When In2Al5PAs6 (Cm) is calculated with r2SCAN, the shortest distance from In to its first shell of neighbours is 2.599 Å and the longest distance from In to its first shell of neighbours is 2.633 Å. When GaInO₃ (P6₃/mmc, No. 194) (in the ScInO₃ lattice) is calculated with PBE, the hole mass (harmonic mean over directions) is 1.646 m_e. We ran PBEsol on YAlN₂ (R3̄m, No. 166) and found that its static permittivity is 34.2. When ordered Ta₀.₅Nb₀.₅N (Amm2, No. 38) is calculated with PBEsol, the volume is 10.7 Å³/atom. We ran SevenNet-l3i5 (machine-learned potential) on PtNiGeSi (Pmn21) and found that its bulk modulus is 149 GPa. We ran LDA on ordered Si₀.₅Ge₀.₂₅Sn₀.₂₅ (P3m1, No. 156) (remark: doubtful: the k-mesh, or the interpolation on it, may be too coarse) and found that its density of states within about 0.2 eV of the Fermi level is 0.076 states/eV per atom. We ran MACE-MPA-0 (machine-learned potential) on ScRh₅ (P6/mmm, No. 191) and found that its bulk modulus is 170 GPa. When an ultrathin sheet of cadmium(II) iodide is calculated with r²SCAN+rVV10, the ionization energy is 6.63 eV. When φ-AgIn2 (I4/mcm) (+2.4% biaxial strain in the (100) plane) is calculated with PBEsol (remark: doubtful), the energy relative to the unstrained cell is 6.952 meV/atom. When ZnPb₃ (P6₃/mmc, No. 194) is calculated with r2SCAN, the volume is 27.8 Å³/atom. We ran r²SCAN+rVV10 on ordered Mg₀.₅Cd₀.₅Al₂O₄ (F4̄3m, No. 216) (remark: doubtful: it includes the strain energy of another functional's geometry) and found that its energy of formation is -3.06 eV/atom. In the lab, AlN (F-43m) shows a smallest direct gap of 5.93 eV (film, spectroscopic ellipsometry). When AlN (P-6m2) is calculated with GW (G0W0 from PBE), the calculated smallest direct gap is 2.525 eV. When LuInGa2O6 (R3) (-0.8% biaxial strain in the (0001) plane) is calculated with revPBE+D3(BJ), the calculated smallest direct gap is 2.727 eV. When cubic potassium hexabromoselenate is calculated with revPBE, the energy of formation is -0.89 eV/atom. When unstrained As (amorphous) is measured, the band gap is 1.18 eV (300 K). We ran PBE+D3(BJ) on alpha-arsenic (-1.2% strain applied along the [11̄00] axis) and found that its calculated band gap is 0.00 eV. We ran PBE on BaSrHfNbO₆ (P4/nmm, No. 129) and found that its density is 6.997 g/cm³, its mean distance to the nearest neighbour is 2.211 Å, its lattice constant a is 5.835 Å and its lattice constant c is 8.257 Å. When ordered AlP₀.₅As₀.₅ (P3m1, No. 156) (under biaxial strain of +3.6% in the (0001) plane) is calculated with r²SCAN+D3(BJ), the volume is 22.7 Å³/atom. When PbSnO2Se (I4mm) (at 6 GPa) is calculated with r2SCAN, the density of states within about 0.2 eV of the Fermi level is 0.292 states/eV per atom. Measurements on unstrained W (Im-3m) find a volume of 15.85 Å³/atom (298 K, diffraction). We ran PBE on bcc tungsten (under biaxial strain of -3% in the (001) plane) and found that its volume is 15.5 Å³/atom. We ran PET-OMat-S+D3(BJ) (machine-learned potential) on ordered Sc₀.₈In₀.₂N (I4/m, No. 87) (under biaxial strain of -1.6% in the (100) plane) and found that its energy relative to the unstrained cell is 8.204 meV/atom and its mean in-plane stress, positive in tension is -7.340 GPa. When Fe₇Co₆Ni (P2/m, No. 10) (under biaxial strain of -1% in the (001) plane) is calculated with r2SCAN, the net moment is 2.33 μB/atom. When ordered Si₀.₅Sn₀.₅ (P6₃mc, No. 186) is calculated with GFN1-xTB (tight binding), the lowest optical phonon at the zone centre (negative if imaginary) is 25.16 cm⁻¹. Measurements on unstrained Rb2GeS3 (C2/m) find a volume of 30.40 Å³/atom (296 K, diffraction). We ran MACE-MPA-0+D3(BJ) (machine-learned potential) on Rb2GeS3 (C2/m) (-1% biaxial strain in the (100) plane) and found that its volume is 30.0 Å³/atom. We ran PET-OMat-S (machine-learned potential) on In₂Ga₄P₃As₃ (P3m1, No. 156) and found that its lowest optical phonon at the zone centre (negative if imaginary) is 31.39 cm⁻¹.